Calculated properties

[HSE06 hybrid DFT] 4H-SrMnO3 (P63/mmc): theoretical E_g^dir = 3.51 eV [experiment: SrMnO3 (4H hexagonal perovskite, P63/mmc): band gap 2.5 eV (film, UV-Vis transmission)]
[r²SCAN+rVV10] NaBi2US6 (R3, #146): n-type DOS effective mass = 7.6 m0, effective density of states for electrons at T = 300 K = 5.2e+20 cm^-3, splitting between the lowest CB and the next like-spin CB = 0.01 eV, separation between E_c↑ and E_c↓ = 0.36 eV, m_dh* = 16 m0, effective valence band density of states (300 K) = 1.6e+21 cm^-3
[r2SCAN meta-GGA] La2Rh4Ge3Sb (P-4m2, #115): formation energy = -0.92 eV per atom
[r²SCAN+SOC] LaAgGeTe3 (P2_1/m, #11): r2SCAN band gap with spin-orbit coupling = 1.12 eV
[r²SCAN+U+rVV10] Tl2AgCrCl6 (C2/m): average volume per atom = 24.5 Å^3/atom
[r²SCAN+U] CaCuMg30O32 (P4/mmm): formation energy = -2.96 eV per atom
[r2SCAN meta-GGA] Zr3SnO (Cmcm, #63): DOS at E_F with SOC = 0.56 per eV per atom
[r2SCAN meta-GGA] epsilon-tantalum nitride (P-62m, #189): lightness (L*) = 71, a* = 1, yellowness (b*) = -3, chroma (C*_ab) = 3